{"formula": "orthorhombic ZrMnAl", "sg": "Cmcm", "case": "(1 0 1) surface", "xc": "r2SCAN meta-GGA", "surface energy [J/m²]": 1.8}
{"formula": "Na2Li9Ti19WB48", "sg": "R3m", "xc": "r2SCAN meta-GGA", "elongation of the equilibrium shape": 1, "flatness of the equilibrium shape": 11.65, "share of the equilibrium shape on its main form of face [%]": 85, "mean surface energy of the equilibrium shape [J/m²]": 0.59, "sphericity of the equilibrium shape": 0.40}
{"formula": "monoclinic TaTeSe", "sg": "C2/m", "xc": "r²SCAN+D4", "formation energy [eV per atom]": -0.7}
{"formula": "orthorhombic ZnVO₃F", "sg": "Pca2₁", "xc": "r²SCAN+rVV10", "volume [Å³ per atom]": 10}
{"formula": "Cs2PtTe2S", "sg": "P21/m", "xc": "r²SCAN+rVV10", "formation energy [eV per atom]": -0.9}
{"formula": "monoclinic ZnSi₂O₅", "sg": "P2/c", "xc": "r²SCAN+rVV10", "formation energy [eV per atom]": -2.7}
{"formula": "hexagonal YGa₂", "sg": "P6/mmm", "case": "Tl in dilute solid solution", "xc": "r2SCAN meta-GGA", "heat of solution of Tl on Ga's site [eV]": 0.52, "heat of solution of Tl on Ga's site at saturation [eV]": 0.72, "change of volume by one atom of Tl on Ga's site [Å³]": 11.0, "binding energy of Tl on Ga's site with a vacancy [eV]": 0.65}
{"formula": "triclinic SrRuO₃(O₂)", "sg": "P-1", "case": "face: (0 0 1)", "xc": "r2SCAN meta-GGA", "mean surface energy of the equilibrium shape [J/m²]": 0.50, "share of the equilibrium shape on its main form of face [%]": 39, "flatness of the equilibrium shape": 1.82, "sphericity of the equilibrium shape": 0.87, "formation energy of a 5 nm particle [eV per atom]": -1.396, "share of the equilibrium shape on {001} [%]": 39}
{"formula": "orthorhombic RbBO₂", "sg": "Pnma", "experiment": "RbBO2 (R-3c): volume = 16.12 Å³/atom (293 K, diffraction)", "xc": "r²SCAN+rVV10", "volume [Å³ per atom]": 16}
{"formula": "orthorhombic Sc₂HfO₅", "sg": "Cmcm", "case": "(1 1 0) surface, against: GaAs", "xc": "r2SCAN meta-GGA", "semilocal ionisation energy [eV]": 6.61, "semilocal electron affinity [eV]": 1.29}
{"formula": "monoclinic Nd₂MgGeO₆", "sg": "P2₁/c", "xc": "r2SCAN meta-GGA", "density [g/cm³]": 6.95, "energy above competing phases [meV/atom]": -23}
{"formula": "cubic ThCo₂Sn", "sg": "Fm-3m", "xc": "r2SCAN meta-GGA", "net magnetic moment [μB per atom]": 0.5}
{"formula": "Ni2Pd4Pt3", "sg": "I4mm", "case": "interstitial H", "xc": "r2SCAN meta-GGA", "binding energy of one added H atom [eV]": 0.10, "volume that one added H atom takes up [Å³]": 2.5, "change of the cell's net moment with one H atom added [μB]": -0.51, "net moment lost on adding one H atom [μB]": 0.51}
{"formula": "monoclinic CdZn₂Be₂S₅", "sg": "P2₁", "xc": "HSE06 hybrid DFT", "computed band gap [eV]": 4.0}
{"formula": "monoclinic Ca₉In₃O₂", "sg": "C2/m", "xc": "r2SCAN meta-GGA", "shear modulus [GPa]": 27, "Young's modulus [GPa]": 67}
{"formula": "orthorhombic LaCuTe₂", "sg": "Pnma", "xc": "r²SCAN+rVV10", "volume [Å³ per atom]": 29}
{"formula": "cubic La₄NiCd", "sg": "F-43m", "xc": "r2SCAN meta-GGA", "shear modulus [GPa]": 17, "Young's modulus [GPa]": 45}
{"formula": "CdSc2Se4", "sg": "Fd-3m", "case": "(111) surface, slab: large", "xc": "the study of adsorption in HSE06 (starting from r²SCAN's structures)", "adsorption energy of CO by HSE06 [eV]": -0.65}
{"formula": "monoclinic Ba₄La₆Si₆O₂₅", "sg": "Pm", "xc": "HSE06 hybrid DFT", "computed least direct gap [eV]": 4.33}
{"formula": "cubic In₃GaO₆", "sg": "Ia-3", "xc": "HSE06 hybrid DFT", "formation energy [eV per atom]": -1.7}
{"formula": "1T-NbSe₂", "xc": "rev-vdW-DF2", "mean surface energy of the equilibrium shape [J/m²]": 0.35, "share of the equilibrium shape on its main form of face [%]": 42, "flatness of the equilibrium shape": 2.15, "elongation of the equilibrium shape": 1, "sphericity of the equilibrium shape": 0.84, "formation energy of a 5 nm particle [eV per atom]": -0.778}
{"formula": "trigonal KCa₇InSn₆Te₇O₄₂", "sg": "P3", "xc": "r²SCAN+rVV10", "bulk modulus [GPa]": 106}
{"formula": "CsLuHf2O6", "sg": "P-31m", "xc": "r2SCAN meta-GGA", "density [g/cm³]": 6.34, "energy above competing phases [meV/atom]": 84, "cohesive energy [eV/atom]": 6.89}
{"formula": "tetragonal Hf₆Ge₇Se₇", "sg": "P4/nmm", "xc": "r²SCAN+rVV10", "volume [Å³ per atom]": 19}